First-principles data

compound & space group & system & functional & remark & result & observed \\
\hline
NaCdAs & P-6m2 & - & DFT (LDA) & - & volume 25 Å³/atom & NaCdAs (Pnma): volume = 22.71 Å³/atom (diffraction) \\
Ti2Rh & I4/mmm & - & SCAN & - & energy of formation -0.7 eV/atom & - \\
ordered Cd$_{0.5}$Zn$_{1.5}$SiO$_4$ & R$\bar{3}$m & - & HISS & - & computed smallest direct gap 5.056 eV & - \\
Au2 Zr1 & I4/mmm & constrained to the NbAu$_2$ lattice & WC & - & density of states within about 0.2 eV of the Fermi level 0.746 states/eV per atom; mean Fermi velocity 6.113 10⁵ m/s & - \\
Ga1 Ru1 Y1 & P$\bar{6}$2m & - & HISS & - & computed band gap 0.0 eV & - \\
Nb3CuAu2Zn6 & Cmmm & - & DFT-HSE06 & without LO-TO splitting & top optical phonon 235 cm-1 & - \\
V3In & Pm-3n & on the lattice of Ta3In & HSE12s & - & net moment 1.5 μB/atom & - \\
Al1 As1 Ga2 P2 & Imm2 & - & HSE12 & - & computed smallest direct gap 2.781 eV & - \\